{"formula": "chalcopyrite AgAlSe2", "case": "uniaxial strain ε = -1% along [100]", "xc": "DFT (r2SCAN)", "volume per atom [Å³/atom]": 25, "lab value": "unstrained AgAlSe2 (I-42d): volume 23.83 Å³/atom (diffraction)"}
{"formula": "orthorhombic Zr4CN3", "sg": "No. 38", "xc": "DFT (PBEsol)", "lowest Γ-point phonon frequency excluding acoustic modes (imaginary reported as negative) [1/cm]": 111.2, "dimensionless electron–phonon coupling λel-ph": 0.956, "electron MFP at 300 K [nm]": 1.862}
{"formula": "trigonal Hg4S3Se", "sg": "No. 156", "xc": "PET-MAD-S 1.6 (machine-learned potential)", "remark": "without LO-TO splitting", "highest phonon wavenumber at q = 0 (without LO–TO splitting) [1/cm]": 270}
{"formula": "triclinic SrCa3N4H2", "sg": "No. 1", "xc": "DFT (r2SCAN)", "volume per atom [Å³/atom]": 16}
{"formula": "trigonal MoNb3C2N2", "sg": "No. 156", "xc": "r²SCAN+SOC", "volume per atom [Å³/atom]": 11}
{"formula": "cubic ScCo4Au", "sg": "No. 216", "xc": "hybrid DFT (HSE06)", "formation energy [eV atom⁻¹]": -0.3}
{"formula": "rhombohedral Pb3MgS2Se2", "sg": "No. 166", "xc": "MACE-MPA-0 (machine-learned potential)", "elastic stiffness c44 [GPa]": 34.61, "Hill-averaged Poisson ratio": 0.314, "isotropic aggregate VP [km/s]": 3.377, "aggregate shear-wave velocity VS [km/s]": 1.757, "θD from the mean sound velocity [K]": 197.2}
{"formula": "1T-SnSe2", "case": "uniaxial strain ε = +0.75% along [1-100]", "xc": "r²SCAN+D3(BJ)", "mean transverse strain ε_trans [%]": -0.209}
{"formula": "CoSb2", "sg": "I4/mcm", "xc": "SCAN", "DOS within ~0.2 eV of EF [states/eV per atom]": 0.841}
{"formula": "D03 Mg3La", "xc": "rSCAN", "formation energy [eV atom⁻¹]": -0.2, "lab value": "formation enthalpy -53.6 kJ/mol"}
{"formula": "orthorhombic PdP2S6", "sg": "No. 53", "xc": "DFT (r2SCAN)", "formation energy [eV atom⁻¹]": -0.3}
{"formula": "tetragonal MoNi5", "sg": "No. 123", "xc": "DFT (PBEsol)", "volume per atom [Å³/atom]": 11}
{"formula": "monoclinic Pd2AgAu", "sg": "No. 10", "xc": "EAM (force field)", "G_Hill [GPa]": 39.28, "polycrystalline Young's modulus (Hill) [GPa]": 109.2, "Hill-averaged Poisson ratio": 0.390, "isotropic aggregate VP [km/s]": 3.990, "aggregate shear-wave velocity VS [km/s]": 1.695, "θD from the mean sound velocity [K]": 227.7}
{"formula": "tetragonal GaGe2Sb", "sg": "No. 122", "xc": "SevenNet-l3i5 (machine-learned potential)", "remark": "without LO-TO splitting", "highest phonon wavenumber at q = 0 (without LO–TO splitting) [1/cm]": 198}
{"formula": "monoclinic Cd2HgIn3Sb3S3", "sg": "No. 8", "xc": "hybrid DFT (HSE06)", "remark": "doubtful: the gap is so narrow that the bands may be inverted", "electron band mass [m_e]": 0.06}
{"formula": "TaRhZn2", "sg": "P4mm", "xc": "DFT (PBEsol)", "bulk resistivity at room temperature [μΩ-cm]": 44}